| crystal | symmetry | system | measured | method | remark | result |
|---|---|---|---|---|---|---|
| In2AsSb | Pmn21 | (100) surface, 4.5 Å film | InAs0.50Sb0.50 (alloy, zinc blende, F-43m): band gap 0.11 eV (film, 5 K, magneto-infrared transmission) | rev-vdW-DF2 | - | computed smallest direct gap 1.361 eV |
| Li2TaNbO6 | No. 146 | Hf atom occupying a Nb lattice site, 1-in-4 replacement | - | DFT (PBEsol) | - | net spin magnetic moment per cell 0.999 Bohr magnetons; largest on-site spin moment 0.095 Bohr magnetons |
| SnSi2 | No. 164 | P atom occupying a Si lattice site (next to 1 Si and 3 Sn), 1-in-16 replacement | - | PET-MAD-S 1.6 (machine-learned potential) | - | ΔE_sub -0.25 eV |
| breithauptite (NiSb) | No. 194 | neutral vacancy on the Sb sublattice, 48-atom host supercell | - | DFT (PBEsol) | - | density of states N(E) averaged over approximately E_F ± 0.4 eV 0.636 states/eV per atom |
| MoW2VS8 | No. 25 | - | - | GFN1-xTB (tight binding) | doubtful: it relaxed to a cell whose proportions differ from the given one's by over 8% | density of states N(E) averaged over approximately E_F ± 0.4 eV 0.383 states/eV per atom; G_VRH 26.08 GPa; E_VRH 67.16 GPa; maximum zone-centre phonon frequency ω_max of the modelled cell 434.7 1/cm; W3VS8–Mo3VS8 mixing energy (Pmm2 endmembers as reference) -6.388 meV atom⁻¹; Voigt-Reuss-Hill Poisson ratio ν_VRH 0.287 |
| NbWMo2O8 | P1 | - | - | PBE+D3(BJ) | - | crystal density 7.094 g/cm3; mean NN distance 2.032 angstrom; lattice parameter along the a axis 5.192 angstrom; length of lattice vector b 5.724 angstrom; lattice constant c 5.724 angstrom; mean bond length at the W site for 6-fold coordination 2.029 angstrom |
| HfZrGe2O8 | No. 89 | neutral Zr on the Ge site, 24-atom host supercell | - | DFT (PBEsol) | - | average nearest-neighbor outward relaxation at the defect site 0.173 angstrom; greatest distance moved by any host atom 0.182 angstrom |
| BiSbTe3 | - | Pb atom occupying a Sb lattice site in a sheet, 1-in-4 replacement | - | DFT (PBEsol) | - | workfunction 5.15 eV |
| K3NaS2O8 | P-3m1 | Rb substituting for K (20-fold site), 1 in 9 | - | DFT (PBEsol) | - | lattice parameter along the a axis 5.686 angstrom; lattice constant c 7.332 angstrom; ⟨d_NN⟩ at the dopant site 2.675 angstrom; volume change per atom 1.190 % |
| orthorhombic tridymite (SiO2) | No. 20 | neutral vacancy on the Si sublattice, 36-atom simulation cell, O-rich chemical potentials | - | DFT (PBE) | - | ΔE_f 7.37 eV |
| MoPI | No. 186 | S atom occupying an I lattice site, 1-in-8 replacement | - | r2SCAN+rVV10 | - | lattice parameter along the a axis 3.364 angstrom; lattice constant c 12.66 angstrom; average distance from the dopant site to its 3 nearest neighbors 2.410 angstrom; volume change per atom -1.565 % |
| Ni2ZnGa | P4/mmm | (110) surface, 8.1 Å film | - | DFT (PBE) | doubtful: it includes the strain energy of another functional's geometry | E_surf 1.14 J/m^2 |
| Ga6Se5S | - | nanosheet | - | DFT (PBE) | - | mixing enthalpy ΔH_mix with respect to GaSe and GaS in the same 2D structure 2.201 meV atom⁻¹ |
| Sb8Se5S7 | Pm | neutral H interstitial, 40-atom cell, from the pure elements | - | PET-OMAD-S+D3(BJ) (machine-learned potential) | - | ΔE_f 0.26 eV |
| ThCr2Si2-type LaCo2P2 | - | neutral vacancy on the La sublattice, 25-atom host supercell | - | r2SCAN meta-GGA | - | density of states N(E) averaged over approximately E_F ± 0.4 eV 0.620 states/eV per atom; electron spin polarization in an energy window around E_F 25.23 %; net spin magnetic moment per cell 5.252 Bohr magnetons; largest on-site spin moment 0.527 Bohr magnetons |
| MgSiO3 | No. 12 | (100) slab, t_film = 15.5 Å | - | DFT (PBEsol) | - | valence band maximum below the vacuum level 6.56 eV |